Task: estimate the GFN1-xTB (tight binding) result for CSi3 (P-3m1).
Answer: volume 16.3 Å^3/atom

Q: What does r2SCAN give for Ni8GeSi7 (No. 6) (+4.5% uniaxial deformation along [100])?
A: The volume is 12.2 Å^3/atom.

Task: estimate the r2SCAN result for Sc3V3Tl2C2 (No. 115) (remark: doubtful).
Answer: volume 16.4 Å^3/atom

Q: What does r2SCAN give for Cd2SbBr (No. 166)?
A: The volume is 28.2 Å^3/atom.

Task: estimate the MACE-MPA-0 (machine-learned potential) result for Ti4Co7Al6 (No. 229).
Answer: volume 13.5 Å^3/atom

Q: What does PET-MAD-S 1.6 (machine-learned potential) give for Cd2HgSeTe2 (No. 156) (+0.75% (0001) biaxial strain)?
A: The volume is 33.6 Å^3/atom.

Q: What does PBEsol give for PdPtNi6 (No. 123)?
A: The volume is 11.6 Å^3/atom.

Q: What does PBE give for PbGe3Te4 (No. 65)?
A: The volume is 29.2 Å^3/atom.

Task: estimate the PBE result for TaVSe5 (Pm).
Answer: volume 33.1 Å^3/atom

Task: estimate the PBEsol result for Na6AsPSe8 (No. 81).
Answer: volume 24.0 Å^3/atom

Task: estimate the vdW-DF-C09 result for SrSnNb2O6 (No. 123).
Answer: volume 13.1 Å^3/atom

Q: What does PBE give for antifluorite Sr2Si?
A: The volume is 37.1 Å^3/atom.
Experiment gives Sr2Si (Pnma) a volume of 33.35 Å³/atom (diffraction).

Task: estimate the PBE result for Cd4Te3Se (No. 160).
Answer: volume 28.1 Å^3/atom

Task: estimate the PBEsol result for Ru2GeSi (No. 123).
Answer: volume 12.9 Å^3/atom

Q: What does PBE give for FeCoPt2 (No. 65)?
A: The volume is 13.8 Å^3/atom.

Q: What does PET-OMat-S (machine-learned potential) give for KAuO2 (No. 63)?
A: The volume is 20.6 Å^3/atom.
In experiments on KAuO2 (Pmmm), the volume is 15.75 Å³/atom (diffraction).

Task: estimate the PET-OMat-S (machine-learned potential) result for Fe2Co2PdNi3 (No. 25).
Answer: volume 11.6 Å^3/atom

Q: What does LDA give for HfPtSi2 (No. 26) (-3.6% (010) biaxial strain) (remark: doubtful: it relaxed to a cell whose proportions differ from the given one's by over 8%)?
A: The volume is 15.1 Å^3/atom.

Q: What does PET-MAD-S 1.6+D3(BJ) (machine-learned potential) give for Ca2SnZrO6 (No. 225)?
A: The volume is 13.3 Å^3/atom.

Task: estimate the LDA result for MoPt2-type VNi2 (-1.5% (100) biaxial strain).
Answer: volume 10.5 Å^3/atom
Measurements on unstrained VNi2 (Immm) find a volume of 11.57 Å³/atom (diffraction).

Q: What does PET-MAD-S 1.6+D3(BJ) (machine-learned potential) give for SnGe2 (P-6m2)?
A: The volume is 26.8 Å^3/atom.

Q: What does PBEsol give for tetragonal perovskite PbTiO3?
A: The volume is 12.7 Å^3/atom.
Measurements on it find a volume of 12.63 Å³/atom (diffraction).

Task: estimate the GFN1-xTB (tight binding) result for CSi11 (No. 146).
Answer: volume 19.8 Å^3/atom

Q: What does PBE give for SrPbTiSnO6 (No. 131)?
A: The volume is 13.2 Å^3/atom.